Simulation summary

Calculations on tetragonal Cu2PtNiAl4 (P4/mmm) with HSE06 hybrid DFT yield a density of electronic states g(E) within roughly 0.4 eV on either side of the Fermi level of 0.188 states/eV per atom.
With r2SCAN meta-GGA, we obtain for orthorhombic bismuth niobate (Cmc21) (uniaxial [010] strain of -1%) a unit-cell edge length a of 3.922 Å, a b lattice parameter of 14.94 Å, a cell parameter along the c axis of 5.638 Å, a calculated density of 7.356 g/cm^3, a mean nearest-neighbour distance of 2.011 Å and a shortest bond length from Nb to its first coordination sphere of 1.852 Å. Experiment gives unstrained BiNbO4 (phase not stated) a density of 7.297 g/cm³ (from XRD lattice parameters).
Calculations on cubic Mo3Ag (Pm-3n) with r2SCAN meta-GGA yield a V/N of 16 Å3/atom.
Calculations on tetragonal BaMg2LaCo (P4/mmm) with GGA-PBEsol yield a density of electronic states g(E) within roughly 0.2 eV on either side of the Fermi level of 0.761 states/eV per atom, a Hill shear modulus of 22.54 GPa, a VRH Young's modulus of 56.34 GPa, an elastic constant C11 of 76.00 GPa, an elastic constant C12 of 2.76 GPa and an elastic constant C13 of 21.09 GPa.
With DFT-LDA, we obtain for trigonal Li4Ga4Se7Te (P3m1) a calculated electronic band gap of 0.0 eV.
With HSE06 hybrid DFT, we obtain for orthorhombic MgCdZnHgS4 (Pmm2) (using the MgCdZnHgSe4 cell parameters) a calculated E_g^dir of 1.797 eV.
With r2SCAN meta-GGA, we obtain for Cd3SnTe4 (Pm-3m) (+1.5% shear strain between [110] and [001]) a mean nearest-neighbour distance of 3.071 Å, a shortest bond length from Cd to its first coordination sphere of 3.071 Å and a first-shell Cd bond distance (max.) of 3.071 Å.
With GLLB-SC, we obtain for tetragonal Cs3TaSe4 (I-42m) an orientationally averaged effective hole mass (harmonic average) of 2.383 m₀.
Calculations on tetragonal Pd5Ni2Sb (I4/mmm) with GGA-PBEsol yield a compression modulus of 191 GPa.
Calculations on monoclinic Cs2HfF4Br2 (C2/m) (+3% biaxial (001) strain at constant perpendicular cell length) with HSE06 hybrid DFT yield a calculated electronic band gap of 6.2 eV.
With MS2, we obtain for Ta3VC4 (Pm-3m) (+1.6% uniaxial strain along [001]) a density of electronic states g(E) within roughly 0.2 eV on either side of the Fermi level of 0.442 states/eV per atom.
With DFT-LDA, we obtain for 3R graphite (carbon) (4 GPa) a V/N of 8 Å3/atom. Measurements on C (R-3m) at ambient pressure find a volume of 8.74 Å³/atom (diffraction).
With GGA-PBEsol, we obtain for monoclinic CsScH2P2O8 (P21/c) (uniaxial [100] strain of +1.5%) (remark: without LO-TO splitting) a highest optical phonon frequency at Γ of 3369 cm^-1.
With r2SCAN meta-GGA, we obtain for chalcopyrite-type CuPN2 (uniaxial [001] strain of -2.4%) an absorption edge at α = 10 μm⁻¹ of 3.534 eV, a R(589 nm) of 18.93 %, a refractive index at 589 nm of 2.540, an imaginary refractive index (589 nm) of 0.000, a refractive index at 193 nm of 2.191 and an imaginary refractive index (193 nm) of 0.980.
With r2SCAN meta-GGA, we obtain for orthorhombic PtNi5Si6 (Pmm2) a compression modulus of 185 GPa.
With r2SCAN meta-GGA, we obtain for tetragonal Y2FeO4 (I4/mmm) (remark: doubtful) a V/N of 12 Å3/atom.
Calculations on Mn2FePt2CoAl2 (P-4m2) with GGA-PBEsol yield a magnetic moment of 1.1 μ_B/atom.
With GGA-PBEsol, we obtain for perovskite lanthanum indate (+2.4% biaxial (001) strain at constant perpendicular cell length) an energy relative to the unstrained structure of 15.21 meV per atom and a half-trace of the in-plane stress tensor (compression negative) of 7.237 GPa.
With r2SCAN+D3(BJ), we obtain for trigonal Zn2Al2Te5 (P-3m1) a ΔE_f of -0.4 eV/atom.
With r2SCAN meta-GGA, we obtain for orthorhombic Na4C4P3N (Pmm2) (remark: doubtful) an orientationally averaged effective hole mass (harmonic average) of 1.355 m₀.
With v2-sregTM, we obtain for trigonal Sn3PtS3Se5 (P3m1) a calculated E_g^dir of 1.106 eV.
With TPSS, we obtain for orthorhombic Pd2AuSn (Pmmm) (using the Pd2CuSn cell parameters) a density of electronic states g(E) within roughly 0.4 eV on either side of the Fermi level of 0.465 states/eV per atom.
With MACE-MPA-0 (machine-learned potential), we obtain for In3NbO7 (C2221) a lowest zone-center optical phonon frequency (negative if imaginary) of -89.61 cm^-1.
Calculations on tetragonal BaPbO2 (P4/mmm) (using the BaCaO2 cell parameters) with HISS yield a compression modulus of 126 GPa.